{"compound": "Mn3Zn3GeAs2", "space_group": "Amm2", "method": "r2SCAN", "max. atomic moment [μB]": 4.13, "J_s [T]": 0.27, "abs((N_↑ − N_↓)/(N_↑ + N_↓)) at E_F [%]": 31, "energy advantage of parallel spin alignment over the best alternative arrangement [meV per magnetic atom]": -55}
{"compound": "GdTiO3", "space_group": "Pnma", "experimental value": "net moment = 1.2 μB/atom (by magnetometry, on a single crystal)", "method": "PBE", "max. atomic moment [μB]": 6.66, "J_s [T]": 1.17, "abs((N_↑ − N_↓)/(N_↑ + N_↓)) at E_F [%]": 99}
{"compound": "Ti3Co2Ni4Sn3", "space_group": "P-3m1", "method": "r2SCAN", "max. atomic moment [μB]": 1.50, "J_s [T]": 0.00, "abs((N_↑ − N_↓)/(N_↑ + N_↓)) at E_F [%]": 0.0, "energy advantage of parallel spin alignment over the best alternative arrangement [meV per magnetic atom]": -16}
{"compound": "LaThAl2", "space_group": "Pmmn", "method": "r2SCAN", "max. atomic moment [μB]": 0.17, "J_s [T]": 0.03, "abs((N_↑ − N_↓)/(N_↑ + N_↓)) at E_F [%]": 28, "energy advantage of parallel spin alignment over the best alternative arrangement [meV per magnetic atom]": 10}